Calculated properties

Na2Ni3Se4 in Fddd / r2SCAN+rVV10 / mass density: 5.00 g/cc / E_compound − E_competing phases: 44 meV/atom / atomisation energy per atom: 3.69 eV per atom
orthorhombic Sr2Si / DFT-PBE / formation energy per atom: -0.4 eV per atom [observed: formation enthalpy = -119.1 kJ/mol (powder, 298 K, Knudsen effusion mass spectrometry and weight loss)]
PtSbTe in P213 / DFT-r2SCAN / mass density: 10.26 g/cc / E_compound − E_competing phases: 51 meV/atom / atomisation energy per atom: 3.93 eV per atom / density of states at the Fermi level: 0.43 per eV per atom
Zn3N2 in Ia-3 / DFT-HSE06 / theoretical direct gap E_g^dir: 0.90 eV / mass density: 6.44 g/cc / E_compound − E_competing phases: 66 meV/atom [observed: density = 6.22 g/cm³ (cubic D5_3 type); Zn3N2 (cubic, Ia-3): band gap = 1.23 eV (film)]
CdTiTeO6 in P312 / r2SCAN+rVV10 / magnetization M: 0.0 Bohr magnetons per atom
LaAgBiSb in P4/nmm / DFT-r2SCAN / shear modulus: 32 GPa / Young's modulus of elasticity: 83 GPa
Cs2AlH5 in P4/mmm / DFT-r2SCAN / mass density: 3.11 g/cc / E_compound − E_competing phases: 9 meV/atom / atomisation energy per atom: 2.40 eV per atom
LuMnSi in Pnma / DFT-r2SCAN / volume per atom: 18 Å³/atom [observed: volume = 17.65 Å³/atom (diffraction)]
Ti4Nb13 in I4/m / DFT-r2SCAN / volume per atom: 18 Å³/atom
ThRu2 in P63/mmc / DFT-PBEsol / formation energy per atom: -0.3 eV per atom [observed: ThRu2 (Fd-3m): formation enthalpy = -86.5 kJ/mol (give or take 0.017, by direct synthesis calorimetry)]
FeF4 in P21/c, element: Li / DFT-r2SCAN / average voltage V_ave on Li uptake: 5.86 V / Li insertion capacity: 193 mAh/g
Ag3V3O8 in P-3 / DFT-PBE / magnetization M: 0.1 Bohr magnetons per atom
NaMnO4 in C2/m / DFT-PBE / volume per atom: 23 Å³/atom
SrGeN2 in I-42d / DFT-HSE06 / formation energy per atom: -0.6 eV per atom
V5B4S4 in Pm / DFT-PBE / theoretical E_gap: 0.0 eV
Rb2FeBr5 in I4mm / r2SCAN+rVV10 / magnetization M: 0.0 Bohr magnetons per atom
TiVO3 in R-3 / DFT-r2SCAN / mass density: 4.74 g/cc / E_compound − E_competing phases: -38 meV/atom / atomisation energy per atom: 6.56 eV per atom
CrTi3O6 in P1 / r2SCAN+U / volume per atom: 11 Å³/atom
K3TcO2(CN)4 in P-1 / DFT-HSE06 / theoretical E_gap: 3.9 eV
Na4CrSeBr3 in P4/nmm / DFT-r2SCAN / formation energy per atom: -1.4 eV per atom
UON in F-43m / DFT-HSE06 / theoretical direct gap E_g^dir: 1.29 eV
Sc3Os in Pm-3n / DFT-r2SCAN / maximum local moment m_max: 0.39 Bohr magnetons / magnetization: 0.33 T / spin polarization ratio at the Fermi energy (absolute value): 15 % / lowest energy among non-FM spin configurations, referenced to FM: 28.3 meV per magnetic atom
La3Tb2Mg3 in Pn-3m / DFT-PBE / formation energy per atom: 0.0 eV per atom
LiErMg3O5 in Imm2 / DFT-r2SCAN (remark: 4f moments left out) / magnetization M: 0.0 Bohr magnetons per atom